DFT results

K2SeCl2Br4 [I4/m] was studied in r2SCAN, where its calculated electronic band gap equals 2.14 eV.

TiAl5TaRe2 [Cm] was studied in r2SCAN, where its calculated electronic band gap equals 0.00 eV.

Within M06, K2LiScBr6 [P4/mbm] is found to have a calculated electronic band gap of 3.06 eV.

Ti2Co2SiGe [P21/m] (at 8 GPa) was studied in HSE06, where its calculated electronic band gap equals 0.00 eV.

Within MS2, Sr2BiSbO6 [R-3] (on the lattice of Ca2BiSbO6) is found to have a calculated electronic band gap of 2.51 eV.

NbPd7 [Fm-3m] (at 3 GPa) was studied in r2SCAN, where its calculated electronic band gap equals 0.00 eV.

Within QSGW, rock-salt YN [Fm-3m] (-1.6% biaxial strain in the (110) plane) is found to have a calculated electronic band gap of 1.23 eV. In the lab, unstrained YN (Fm-3m) shows a band gap of 1.5 eV.

Within PBEsol+DMFT, SrNiMnGe2 [I-4m2] (on the lattice of SrPdMnGe2) is found to have a calculated electronic band gap of 0.00 eV.

Within HSE06, weberite-type Gd3NbO7 [C2221] (+1.5% shear strain between [010] and [100]) is found to have a calculated electronic band gap of 4.16 eV.

Within HSE06, wurtz-stannite AgCd2GaS4 (-3% biaxial strain in the (001) plane) is found to have a calculated electronic band gap of 2.17 eV. Experimentally, unstrained AgCd2GaS4 (Pmn21) has a band gap of 2.28 eV (single crystal, 297 K, optical absorption edge).

Within GW (G0W0 from r2SCAN), MgZnGa2Al2O8 [Imm2] (-1% biaxial strain in the (001) plane) is found to have a calculated electronic band gap of 6.14 eV.

Within HSE06+D3, C20H24N4O10 [P-1] (at 1.5 GPa) is found to have a calculated electronic band gap of 3.08 eV.

Within r2SCAN, Pt2Ge2TeSe [P21] (-2% uniaxial strain along [010]) is found to have a calculated electronic band gap of 0.33 eV.

CuAu-ordered Ga2PAs was studied in LDA, where its calculated electronic band gap equals 1.17 eV. In experiments on GaP0.5As0.5 (alloy, F-43m), the band gap is 2.05 eV.

Sb3AsTe3 [R-3m] was studied in r2SCAN+D3(BJ), where its calculated electronic band gap equals 0.00 eV.

ReMoP2 [P63/mmc] was studied in HSE06, where its calculated electronic band gap equals 0.00 eV.